First-principles data

- trigonal Ga2HgS2Si6 in #164: r²SCAN+rVV10 volume 22.1 Å³ per atom
- hexagonal Cu3Sn in #194: r2SCAN volume 14.0 Å³ per atom; vs lab value: Cu3Sn (Cmcm): volume 14.27 Å³/atom (293 K, diffraction)
- orthorhombic CsS3ScZn in #63: PBEsol volume 24.1 Å³ per atom
- monoclinic Be2O4Si in #7: r2SCAN volume 8.7 Å³ per atom; vs lab value: Be2O4Si (R-3): volume 8.82 Å³/atom (diffraction)
- A15 IrMo3: r2SCAN volume 15.3 Å³ per atom
- cubic Cd6I3InSb4 in #225: r²SCAN+rVV10 volume 47.0 Å³ per atom
- tetragonal Cu2MgSe4Sn in #82: r2SCAN volume 24.0 Å³ per atom
- cubic As6Ir7Lu4 in #229: r2SCAN volume 16.8 Å³ per atom